the study of adsorption in HSE06 (starting from r2SCAN's structures) run on Ta3Al2C(110) surface in P4132, cubic finished: ΔE_H* (HSE06) = -1.36 eV, ΔE_N* (HSE06) = -1.95 eV, ΔΔE_ads(H − N) from HSE06 hybrid DFT = 0.59 eV
DFT-r2SCAN run on NaTi2W7Si18N36 in P-6m2 finished: incompressibility = 87 GPa
DFT-r2SCAN run on BaRuO3 (barium ruthenate) in R-3m, rhombohedral finished: weighted surface energy γ̄ (Wulff shape) = 0.86 J m-2, Wulff shape flatness = 1, elongation of the crystal's equilibrium form = 1.91, formation energy ΔEf for a 5 nm crystallite = -1.926 eV/atom
DFT-r2SCAN run on Fe2Ir3 in R-3m, rhombohedral finished: shear elastic modulus = 140 GPa, Young's modulus E = 359 GPa
DFT-r2SCAN run on hexagonal dinickel silicide finished: total magnetic moment per atom = 0.0 μB/atom
HSEsol run on Mg8Hg3SnTe12 in Cm, monoclinic finished: total magnetic moment per atom = 0.0 μB/atom
DFT-HSE06 run on In2Al2TeS5 in P31 finished: formation energy per atom = -0.9 eV/atom
DFT-r2SCAN run on Tl2Zr4N3 in R-3m finished: formation energy per atom = -1.3 eV/atom
DFT-r2SCAN run on Ba2Gd5Sb5Te2 in I4/mmm, tetragonal finished: max. atomic moment = 7.08 μB, volume magnetization μ0M = 0.00 T, abs(P(EF)) = 0.00 %, energy gain of the FM state over the most stable alternative spin configuration = -8.9 meV per magnetic atom
DFT-HSE06 run on calcium-ferrite-type CaGa2O4 finished: volume = 10 A^3/atom [experiment: CaGa2O4 (P21/c): volume 13.29 Å³/atom (diffraction)]
HSE06, of the electrons alone, at long wavelengths run on Ca3WO6 (tricalcium tungstate) in R3, rhombohedral finished: birefringence Δn = 0.023, refractive index (RI) = 1.907
r2SCAN+rVV10 run on CuMg2ScTe4 in I-4, tetragonal finished: density = 4.37 g/cm^3, decomposition energy (negative if stable) = 118 meV per atom, cohesion energy = 3.61 eV/atom